Calculated properties

compound, symmetry, system, method, remark, result, measured
"Si: the Si(001) surface with 3 Ge and 1 Si added, structure e22810", -, -, our DFT code (PBEsol), -, E − E_start -0.32 eV, -
Be3Ni2Pt3 (001), "P4/mmm, #123", NM calculation, DFT (PBE), -, γ_surf 1.65 J m⁻², -
Hf2Bi, C2/m, no spin, r2SCAN+rVV10, -, density 12.68 g/cm³; crystal binding energy relative to isolated atoms 5.50 eV per atom; N(E_F) 0.547 per eV per atom, -
O8S2Si, "P-4, #81", -, r2SCAN+D4, -, V/N 13.0 Å³ per atom, -
HoN2Zr, "R-3m, #166", -, r2SCAN meta-GGA, -, V/N 13.0 Å³ per atom, -
AgAlSeS, I212121, -, HSE06 hybrid DFT, -, calculated E_gap 2.71 eV, -
alpha-alane (AlH3), -, -, HSE06 hybrid DFT, -, calculated minimum direct energy gap 3.64 eV, "optical gap = 3.72 eV (powder, UV-vis diffuse reflectance absorption edge)"
Pb in Cu at 350 °C, -, -, VASP (PBE), -, impurity–vacancy binding energy 0.566 eV; activation barrier for impurity exchange with a neighbouring vacancy 0.136 eV; activation energy for solute diffusion 1.29 eV; log10 of the impurity diffusion coefficient in cm² s⁻¹ -12.50, -
InP with 5×10¹⁶ cm⁻³ Mg at +0.4% strain, -, -, VASP (PBEsol), the next with an even envelope, energy gap to the next level 15.8 meV, -
"GaSb, doped with 10^17.5 cm⁻³ Zn, grown at 425 °C with anion share 0.7", -, -, VASP (PBEsol), an upper limit, log10 of the compensating charge density in cm⁻³ 12, -
NbO6Re, "P4, #75", -, HSE06 hybrid DFT, -, calculated minimum direct energy gap 2.11 eV, -
InSbO4, P2/c, -, optB86b-vdW, -, density 6.76 g/cm³; formation energy with respect to competing phases 5 meV atom⁻¹, "InSbO4 (tetragonal, P42/mnm): density = 6.89 g/cm³ (calculated from lattice parameters)"
C2IPSc4, "R3m, #160", -, r2SCAN+rVV10, -, E_f -0.95 eV per atom, -
AsB2Ca2Ir5, "P4/mbm, #127", -, r2SCAN meta-GGA, -, magnetic moment 0.00 μB/atom, -
I3SbZn3, "R3m, #160", -, r2SCAN+D4, -, V/N 32.8 Å³ per atom, -
Ba2Rh9B6, P6/mmm, -, DFT (PBE), -, magnetic moment 0.00 μB/atom, -
Mg2NdNi, "Cmcm, #63", -, "a learned potential, on slabs that it relaxed and DFT didn't", -, "Wulff-averaged surface energy from slabs optimized by a machine learning interatomic potential without DFT relaxation 1.13 J m⁻²; area fraction of the dominant facet family in the Wulff shape (MLIP-relaxed slabs, no DFT relaxation) 24 %; equilibrium morphology flatness from MLFF-optimised slabs without DFT re-optimisation 1.04; elongation of the equilibrium crystal shape from slabs relaxed with a machine-learned potential rather than DFT 1; Wulff particle sphericity Ψ (surface slabs relaxed by a machine-learning force field, not DFT) 0.97", -
CuGaLa3S7, "P63, #173", -, r2SCAN meta-GGA, -, density 4.69 g/cm³; formation energy with respect to competing phases 25 meV atom⁻¹; crystal binding energy relative to isolated atoms 5.07 eV per atom; N(E_F) 0.55 per eV per atom, -
L12 scandium trialuminide (111), "Pm-3m, #221", -, r2SCAN+rVV10, -, vacuum work function 4.42 eV, -
Cs5GdO4, "Cm, #8", "U: 5, valence: 3", "r2SCAN+U, with Gd³⁺ and U = 5 eV", -, position of the highest occupied 4f level (r2SCAN+U) -4.5 eV; lowest-lying empty 4f level position calculated with r2SCAN + Hubbard U 7.2 eV, -
CaInCl3, Cmcm, -, r2SCAN meta-GGA, -, density 3.04 g/cm³; formation energy with respect to competing phases 0 meV atom⁻¹; crystal binding energy relative to isolated atoms 3.71 eV per atom, -
BeNiF6, P-1, -, r2SCAN+rVV10, -, V/N 10.3 Å³ per atom, -
GeO4Si, "I41md, #109", -, r2SCAN meta-GGA, -, V/N 8.5 Å³ per atom, -
BO3Tl, "P6322, #182", -, HSE06 hybrid DFT, -, calculated minimum direct energy gap 3.00 eV, -
Li-doped (10^18.2 cm⁻³) ZnSe alloyed with 15% ZnTe and grown at 1000 °C with an anion share of 0.9, -, -, VASP (PBEsol with hybrid band edges), -, acceptor energy level 0.0764 eV, -
CdSe2Zn, "P-4m2, #115", -, DD-RSH-CAM with spin-orbit coupling, -, calculated DD-RSH-CAM E_g(min. direct) − E_g(fundamental) 0.00 eV, -
K4SbTe11Zr6 (001), "Pm, #6", -, r2SCAN meta-GGA, -, γ_surf 0.27 J m⁻², -
"magnesium-doped Ga2O3 with a dopant concentration of 10^15 cm⁻³, grown at 800 °C and anion share 1", -, -, our DFT code (r2SCAN), -, Fermi level at 300 K 0.380 eV; acceptor energy level 0.385 eV, -
"SiO2: α-quartz with 1 O, 1 P and 3 H added, and 1 Si removed, in charge state +1, structure 7d62d8", -, -, our DFT code (PBEsol), -, E − E_start -1.25 eV, -
GeIrPt, "Pnma, #62", -, r2SCAN meta-GGA, -, magnetic moment 0.00 μB/atom, -
RaSSe (100), "C2/m, #12", -, r2SCAN+rVV10, -, γ_surf 0.38 J m⁻², -
Hf4HgC3Bi2, P-3m1, -, "a learned potential, which relaxed it where DFT didn't", -, volume from machine-learning force field relaxation without DFT refinement 18.48 Å³ per atom; formation energy from geometry optimization with a machine learning interatomic potential alone -0.786 eV per atom; MLIP hull distance at the MLIP-optimized geometry -12 meV atom⁻¹, -